When ordered Hg0.5Zn0.5S [P63mc] (+0.75% uniaxial strain along [1-100]) is calculated with PET-OMAD-S+D3(BJ) (machine-learned potential), the average volume per atom is 21 Å³/atom. We ran DFT (LDA) on Y3Pd4 [R-3] (at 4 GPa) and found that its average volume per atom is 19 Å³/atom. We ran DFT-PBE on Cr12B3As2P4 [Pm] and found that its formation energy from the elements is -0.2 eV atom⁻¹. When CoSO4 [Cmcm] (-2.4% biaxial strain in the (100) plane) is calculated with DFT-r2SCAN, the max. atomic spin moment ms is 2.724 μB, the strain-induced change in total energy is 5.803 meV atom⁻¹ and the half-trace of the in-plane stress tensor (compression negative) is -3.087 GPa. Experimentally, unstrained CoSO4 (CrVO4 type, Cmcm) has an ordered moment of 3.3 μB (for Co). We ran DFT-PBEsol on Hf2Co12P7 [P-6] (no spin) and found that its average volume per atom is 11 Å³/atom. When VMoZn6 [P4/mmm] (+2.4% biaxial strain in the (100) plane, other dimensions held) is calculated with PW91, the mean density of states in a window of roughly ±0.2 eV centred on EF is 0.333 states/eV per atom. We ran EAM (force field) on L12 Fe3Pt [Pm-3m] (-1% biaxial strain in the (001) plane) and found that its average volume per atom is 12 Å³/atom. Experimentally, unstrained Fe3Pt (Pm-3m) has a volume of 14.49 Å³/atom (diffraction). We ran DFT-r2SCAN on TaRuCoAl [P4mm] and found that its mean density of states in a window of roughly ±0.2 eV centred on EF is 0.502 states/eV per atom and its mean magnitude of the group velocity on the Fermi surface is 3.427 10⁵ m/s. We ran PET-OMat-S+D3(BJ) (machine-learned potential) on ordered SnSe1.25S0.75 [Cm] (+1% uniaxial strain along [100]) and found that its strain-induced change in total energy is 0.510 meV atom⁻¹ and its stress along the uniaxial loading direction (positive for tension) is 0.649 GPa. We ran DFT-r2SCAN on CoAl2 [P-3m1] and found that its total magnetic moment per atom is 0.3 μB/atom. When a sheet of V3SSe2Te3 is calculated with rev-vdW-DF2, the spin polarization near EF is 7.42 % and the max. atomic spin moment ms is 0.981 μB. When CaMg2Bi2 [P-3m1] (on the lattice of CaMg2Sb2) is calculated with DFT-r2SCAN, the second-order elastic constant C33 is 80.59 GPa, the second-order elastic constant C44 is 31.94 GPa, the isotropic Poisson ratio (VRH) is 0.254, the longitudinal sound speed in the polycrystalline material is 3.848 km/s, the polycrystalline transverse sound velocity is 2.210 km/s and the θD from the mean sound velocity is 239.2 K.